PET-OMat-S (machine-learned potential) predicts that Pb2SSe (space group Pmmm) has a V/N of 28.6 Å^3/atom.

MACE-MPA-0 (machine-learned potential) gives HfZrTi2O8 (space group P-4m2) a V/N of 13.2 Å^3/atom.

PET-MAD-S 1.6 (machine-learned potential) gives GeTiO3 (space group #148) a V/N of 14.1 Å^3/atom.

PET-MAD-S 1.6+D3(BJ) (machine-learned potential) predicts that InGa6As7 (indium gallium arsenide) (space group #160) (+0.8% (11-20) biaxial strain) has a V/N of 23.5 Å^3/atom.

DFT-PBEsol gives zinc-blende CuBr (-1% (111) biaxial strain) a V/N of 21.8 Å^3/atom. In experiments on unstrained CuBr (F-43m), the volume is 23.03 Å³/atom (diffraction).

MACE-MPA-0 (machine-learned potential) gives ζ′-SnAu5 (uniaxially strained by +1% along [11-20]) a V/N of 19.0 Å^3/atom. When unstrained SnAu5 (R32) is measured, the volume is 17.88 Å³/atom (diffraction).

MACE-MPA-0 (machine-learned potential) predicts that MgZnTe2 (magnesium zinc telluride) (space group #160) (uniaxially strained by -1% along [11-20]) has a V/N of 32.1 Å^3/atom.

MACE-MPA-0 (machine-learned potential) gives VTiSi2 (vanadium titanium silicide) (space group #47) a V/N of 13.6 Å^3/atom.

DFT-PBE predicts that FeNbSb half-Heusler has a V/N of 17.6 Å^3/atom.

DFT-PBEsol predicts that SrCaRu2O6 (strontium calcium ruthenium oxide) (space group #121) (under an applied pressure of 8 GPa) has a V/N of 11.1 Å^3/atom.

PET-OMAD-S (machine-learned potential) predicts that B1 InN (relaxed from the rocksalt structure) has a V/N of 12.6 Å^3/atom. Experimentally, InN (P63mc) has a volume of 15.39 Å³/atom (diffraction).

PET-OMat-S (machine-learned potential) predicts that NaS (sodium sulfide) (space group #225) (under an applied pressure of 6 GPa) has a V/N of 20.0 Å^3/atom. As measured, NaS (R-3m) at ambient pressure has a volume of 26.23 Å³/atom (diffraction).

DFT-PBEsol predicts that InGa2P3 (indium gallium phosphide) (space group #156) has a V/N of 21.8 Å^3/atom.

DFT-PBEsol gives rock-salt AgCl (space group #225) (relaxed from the rocksalt structure) a V/N of 20.4 Å^3/atom. When it is measured, the volume is 21.33 Å³/atom (diffraction).

PET-OMAD-S (machine-learned potential) gives TiPO4 (space group #63) (-1% (010) biaxial strain) a V/N of 10.5 Å^3/atom. In the lab, unstrained TiPO4 (Cmcm) shows a volume of 11.09 Å³/atom (diffraction).

Stillinger-Weber (force field) gives CdHgZnTe3 (cadmium mercury zinc telluride) (space group #8) a V/N of 31.9 Å^3/atom.

WC gives TaSe4 (tantalum selenide) (space group #124) a V/N of 22.1 Å^3/atom.

DFT-PBEsol gives Nb2Ta2CN3 (space group #139) (+3% (001) biaxial strain) a V/N of 11.1 Å^3/atom.

DFT (LDA) gives ScN (scandium nitride) (space group #194) a V/N of 12.8 Å^3/atom. Experimentally, ScN (Fm-3m) has a volume of 10.94 Å³/atom (diffraction).

DFT-PBEsol gives TiSiO4 (space group #5) a V/N of 20.6 Å^3/atom.

PBEsol+D3(BJ) predicts that Al2PAs (space group #156) has a V/N of 21.1 Å^3/atom.

DFT-PBEsol predicts that YAlN2 (yttrium aluminum nitride) (space group #156) has a V/N of 14.0 Å^3/atom.

DFT-PBEsol gives HfLaNO2 (space group #51) (under an applied pressure of 12 GPa) a V/N of 13.0 Å^3/atom.

PW91 gives InGa2N3 (indium gallium nitride) (space group #8) (uniaxially strained by -1% along [010]) a V/N of 13.2 Å^3/atom.

DFT-PBE gives GaAlN2 (gallium aluminum nitride) (space group #6) a V/N of 11.2 Å^3/atom.

MACE-MPA-0 (machine-learned potential) gives YAlO3 (space group I4/mcm) a V/N of 10.3 Å^3/atom. In the lab, YAlO3 (P63/mmc) shows a volume of 12.34 Å³/atom (diffraction).

DFT-PBEsol gives TiPdSi2 (titanium palladium silicide) (space group #26) (-1% (100) biaxial strain) a V/N of 14.4 Å^3/atom.

DFT (LDA) gives MnZn3 intermetallic (space group #123) (+1.6% (001) biaxial strain) a V/N of 12.8 Å^3/atom. When unstrained MnZn3 (Pm-3m) is measured, the volume is 14.38 Å³/atom (diffraction).

MACE-MPA-0 (machine-learned potential) predicts that NiRu2 intermetallic (space group #139) has a V/N of 13.1 Å^3/atom.

DFT-PBEsol gives FeCo2Ni4Au intermetallic (space group #25) (-2% (100) biaxial strain) a V/N of 11.1 Å^3/atom.

DFT-PBE predicts that WMo2CrN4 (tungsten molybdenum chromium nitride) (space group #156) (-1.5% (0001) biaxial strain) (remark: doubtful) has a V/N of 9.5 Å^3/atom.

SevenNet-l3i5 (machine-learned potential) gives MgCuAl4O8 (magnesium copper aluminum oxide) (space group #216) a V/N of 9.8 Å^3/atom.